DFT results

Ti(CH<sub>3</sub>)Cl<sub>2</sub>/TiSi<sub>2</sub>(021) adsorption system (C49 phase, Si outermost layer, axes ordered a < c < b) | rev-vdW-DF2 (remark: the surface itself rearranges) | d<sub>min</sub>(Ti–Si), adsorbate Ti to surface Si: 2.37 Å | shortest adsorbate-surface Ti-Ti bond length: 3.10 Å | d<sub>min</sub>(C–Si), adsorbate C to surface Si: 1.95 Å | d<sub>min</sub>(Cl–Ti), adsorbate Cl to surface Ti: 2.59 Å | Ti–C bond length in the adsorbate: 2.66 Å | largest C-H bond length inside the adsorbate: 1.11 Å
tetragonal TiAl (titanium aluminide) (space group P4/mmm), freestanding 0.69-nm-thick (111)-oriented thin film, 3-atomic-layer film at 300 K, current flow parallel to [11-2], indexed in the four-atom cell setting | DFT (r2SCAN) (remark: not checked against measurements; magnetic here, unlike the bulk, perhaps spuriously; functionals differ widely on its moments) | width-normalized ballistic conductance at ΔE<sub>F</sub> = -0.2 eV: 4.43 G₀/nm | width-normalized ballistic conductance at ΔE<sub>F</sub> = -0.1 eV: 4.59 G₀/nm | width-normalized ballistic conductance at ΔE<sub>F</sub> = +0.1 eV: 4.98 G₀/nm | width-normalized ballistic conductance at ΔE<sub>F</sub> = +0.2 eV: 4.95 G₀/nm
H_i defect in amorphous In-Ga oxide, cation ratio In:Ga = 3:1, 180-atom model no. 5 | HSE06 (relaxed in HSE06) + transition-state theory with r²SCAN prefactors (remark: a learned potential made the glass; the activation energy is too high, to judge by measurements; the highest saddle's energy is only estimated) | log10 of the defect diffusivity in cm²/s, charge +1, 100 °C: -22.2 | log10 of the defect diffusivity in cm²/s, charge +1, 200 °C: -17.8 | log10 of the defect diffusivity in cm²/s, charge +1, 300 °C: -14.9 | log10 of the defect diffusivity in cm²/s, charge +1, 400 °C: -12.8
C substituting for Si at the coincidence interface of tetragonal MoSi2(110) with β-Si3N4(0001), area per solute 0.53 nm², supercell with 3:1 surface cells, rotation angle 29.9°, in-plane strains in Si<sub>3</sub>N<sub>4</sub> of 3.1% and 2.8% | RPBE (remark: the same calculation in r2SCAN missed its lab check; an idealized interface, with no sites tried inside the Si3N4; the fracture surfaces are metastable) | effect of solute on work of separation, per solute atom, Rice-Wang (positive = cohesion-enhancing, negative = embrittling), MoSi<sub>2</sub>-side fracture surface carrying the solute: 0.71 eV
gas-phase reaction Hf(NMe2)3(NSi2H6) → Hf(NMe2)3 + NSi2H6, NSi2H6: disilylamido | a collision-limit estimate on PBE0-D3(BJ) (remark: not checked against measurements) | upper limit of log10 k∞ (k∞ in s⁻¹) at 200 °C: -32.8 | upper limit of log10 k∞ (k∞ in s⁻¹) at 300 °C: -23.6 | upper limit of log10 k∞ (k∞ in s⁻¹) at 400 °C: -17.2
gas-phase dissociative ionization e⁻ + GaMe(OSiH3) → Ga(OSiH3)⁺ + CH3 + 2 e⁻ | CCSD(T)//ωB97X-D3(BJ) (remark: not checked against measurements) | thermodynamic threshold energy at 0 K: 10.47 eV
hydroxyl-covered (0001) face of alpha-Al<sub>2</sub>O<sub>3</sub> bearing 15.3 bridged OH groups per square nanometre, surface Al atom (bonded to 5 O; 1.4 Å below the adsorbate-free surface's top heavy atom) beside intact adsorbed AlMe, adsorption density 0.73 nm⁻² | r²SCAN ΔSCF on r²SCAN+rVV10 geometries (remark: its lab check passed, but had no case like this; its calibration, in a metal, may not carry over; at best metastable, as a reacted form is lower; a bond of the surface opens) | binding energy E<sub>b</sub> of the aluminum 2p3/2 level with respect to the vacuum level of the surface without adsorbates (calibrated to one measured line): 77.95 eV
Y on Hf's site near the interface of monoclinic HfO2(001) on amorphous SiO2, 0.9 Å into the monoclinic HfO2 from interface 2, at a site bonded to 7 O, Fermi level at the VBM of monoclinic HfO2, against hcp Y and hcp Hf | HISS (remark: one site in one model; a hybrid's energy for a metal is a doubtful reference; not checked against measurements) | formation energy (q = +1): 0.41 eV | formation energy (q = 0): 2.49 eV | formation energy (q = -1): 4.52 eV
TiP-type hafnium phosphide, r²SCAN geometry | r²SCAN with spin–orbit coupling | areal ballistic conductance for transport normal to the (0001) plane: 0.196 ×10¹⁵ S/m² | areal ballistic conductance for transport normal to the (10-10) plane: 0.273 ×10¹⁵ S/m² | areal ballistic conductance for transport normal to the (11-20) plane: 0.281 ×10¹⁵ S/m² | areal ballistic conductance for transport normal to the (10-11) plane: 0.271 ×10¹⁵ S/m²
rearranged F-containing amorphous SiO<sub>2</sub> after replacement of 1.4 O/nm² with 2 F each, reaction O(surface) + 2 HF(g) → 2 F(surface) + H2O(g), A = 1.45 nm² per surface cell | RPBE//r²SCAN+rVV10 (remark: not checked against measurements; one patch of a glass that a learned potential made) | mean reaction energy between zero coverage and this coverage: -1.13 eV | mean ΔE<sub>rxn</sub> from 0.7 nm⁻² up to this coverage: -1.00 eV
clean (0001) surface of ruthenium, reaction Hf(OiPr)4 → C12H27HfO4* + H* (by C-H scission; Hf(OiPr)4 = tetraisopropoxohafnium) at a full inhibitor layer of butanethiol (bound by BuSH → C4H9S* + ½ H2; 5.7 per nm²), less one molecule per cell,, slab cell with a surface area of 1.57 nm² | r²SCAN+rVV10 (remark: an unconfirmed saddle) | r‡(C–H) for the reacting atoms: 1.64 Å | r‡(H–Ru) for the reacting atoms: 2.31 Å | r‡(C–Ru) for the reacting atoms: 2.34 Å
an isolated pair of neutral Pd and W atoms, lowest electronic state found, relative to the separate atoms | scalar-relativistic MP2 (remark: not checked against measurements; lacks spin-orbit coupling, which matters here; less sure, as one determinant describes the pair poorly) | potential energy of interaction with the atoms 2.2 Å apart: -1.968 eV
antipolar Pbca phase of Hf<sub>0.5</sub>Zr<sub>0.5</sub>O<sub>2</sub> with Ga substituted on 6.25% of the cation sites and 1.56% of the O sites vacant for charge compensation, in-plane cell vectors of the polar phase's (001) plane scaled by -2% biaxial strain, own orientation of lowest energy, one special quasi-random Hf<sub>15</sub>Zr<sub>15</sub>Ga<sub>2</sub>O<sub>63</sub> cell | HSE06 on r²SCAN+rVV10 geometries (remark: not checked against measurements) | HOMO energy relative to the polar Pca2_1 film, anion-aligned: -0.06 eV | conduction-band-minimum shift from the polar Pca21 film's value, anion-aligned: -0.08 eV
conversion of the ring species cyclo[CH(CH<sub>3</sub>)CH<sub>2</sub>CH<sub>2</sub>CH<sub>2</sub>CH<sub>2</sub>CH<sub>2</sub>]* to cyclo[C(CH<sub>3</sub>)CH<sub>2</sub>CH<sub>2</sub>CH<sub>2</sub>CH<sub>2</sub>CH<sub>2</sub>]* with release of H* onto Mo(110) | harmonic transition-state theory on RPBE//rev-vdW-DF2 | log10(k<sub>rev</sub>/s⁻¹) at 300 °C, per site at unit coverages: 4.9 | log₁₀ of the surface reaction probability per collision from the gas phase at 300 °C: -17.4
product complex of the gas-phase protolysis Al(CH3CH(CH3)O)(CH3)2 + HCOOH → Al(HCOO)(CH3)2 + CH3CH(CH3)OH, multiplicity: singlet | r²SCAN-D4//ωB97X-D3(BJ) (remark: not checked against measurements) | relative enthalpy at 298 K (vs. separated reactants): -161.2 kJ mol⁻¹
the D023 Al3Zr(114) / 7 atomic planes of Ta-terminated rock-salt TaN(111) / D023 Al3Zr(114) junction, listed from the bottom up, matched at 1:7:1 surface cells, strained by up to 3.5%, each crystal's close-packed rows turned from the last one's by 26° then 26°, the two leads aligned | PBEsol + Landauer transport (remark: the same calculation in r2SCAN missed its lab check on sharp joins of pure metals; an idealized interface) | specific resistance (resistance × area): 3.49 fΩ m² | mean probability of electron backscattering at the interface: 58.0 % | specific Landauer conductance (per unit area): 0.1659 ×10¹⁵ S/m²
IrF adsorbed on Ir(111) precovered with 7.8 O per nm², 1.03 nm² cell | rev-vdW-DF2 | net atoms-in-molecules (AIM) charge of the adsorbate: 0.39 e | work-function difference between the surface with and without the adsorbate: 0.02 eV | highest harmonic vibrational frequency of the adsorbate: 618 cm^-1
tetragonal SrCu<sub>2</sub>Si<sub>2</sub> (space group I4/mmm) | DFT-PBEsol | cell parameter a: 4.1356 Å | cell parameter along the c axis: 9.8301 Å; vs measured: a = 4.2 Å
N vacancy near the interface of SiO<sub>2</sub> on polar GaN surfaces, 3.9 Å inside GaN from its Ga-polar (0001) interface with SiO<sub>2</sub> (interface 1), bonded to 4 Ga | hybrid DFT (HSE06) (remark: one site in one model; a metastable level; not converged with the cell's size; this method missed its lab check) | energy of the +3/+2 transition level relative to the valence-band edge of GaN: 0.57 eV | (+3/+2) charge transition level below the CBM of GaN: 2.64 eV | E(+3/+2) − E<sub>V</sub>, with E<sub>V</sub> of amorphous SiO<sub>2</sub>: 1.59 eV | E<sub>C</sub> − E<sub>t</sub> (+3/+2, a-SiO<sub>2</sub>): 5.88 eV
cubic Pt (platinum) (space group Fm-3m), zirconium-vacancy complex (VPt–ZrPt), at the energy minimum of the migration path | RPBE (remark: a rival form or path lies close; the same calculation in PBEsol missed its lab check) | V<sub>rel</sub>: -2.6 Å3
HI/β-Mo<sub>2</sub>N(001) (mixed Mo/N termination) | r²SCAN+rVV10//rev-vdW-DF2 (remark: the same calculation in rev-vdW-DF2 missed its lab check on binding energies) | ΔG<sub>ads</sub> (harmonic approximation, 200 °C, 10 Pa): 0.19 eV | ΔG<sub>ads</sub> (harmonic approximation, 300 °C, 10 Pa): 0.41 eV | ΔG<sub>ads</sub> (harmonic approximation, 400 °C, 10 Pa): 0.62 eV
electron-induced loss of a singly charged hydrogen cation from gas-phase HfHF<sub>3</sub> leaving neutral HfF<sub>3</sub> and 2 free electrons | PBE0-D3(BJ)//ωB97X-D3(BJ) (remark: not checked against measurements) | thermodynamic threshold energy at 0 K: 16.90 eV
amorphous Si3N4 with 4.3 NH2 and 4.3 NH per nm², reaction N-H* + HfCpCl3 → N-Hf(C5H5)Cl2* + HCl (HfCpCl3 = trichloro(cyclopentadienyl)hafnium), 1.16 nm² cell, gas at 10 Pa | transition-state theory on r²SCAN+rVV10 (remark: this method missed its lab check on sticking probabilities; its edge-sharing tetrahedra may be unusually reactive; one patch of a glass that a learned potential made; the slab has a lower form) | k<sub>B</sub> T² d ln k/dT for the reaction from the adsorbed state at 250 °C: 0.71 eV | log10 of the attempt frequency for reaction from the adsorbed state in s⁻¹ at 250 °C: 12.1 | log10 of the surface reaction rate constant relative to the adsorbed state, k in s⁻¹, T = 250 °C: 5.2 | log10 γ (γ = reaction probability per collision) at 250 °C: -1.7
hydroxylated (-111) surface of monoclinic HfO<sub>2</sub> with 2.3 terminal OH/nm² and 2.3 bridging OH/nm², band of the skeletal bend at C bonded to C and three F (mixed with the skeletal bend at C bonded to C and two O; antisymmetric C-F stretch of CF bonded to C and two F; the 2nd highest in wavenumber of 4 such; one mode per cell) at the reacting site after the step OH* + CF3COOH → O2CCF3* + H2O, A<sub>cell</sub> = 1.3 nm² | rev-vdW-DF2 (remark: such values missed their lab check in r2SCAN+rVV10; the product may have lower forms) | ν̃_harm: 594 cm^-1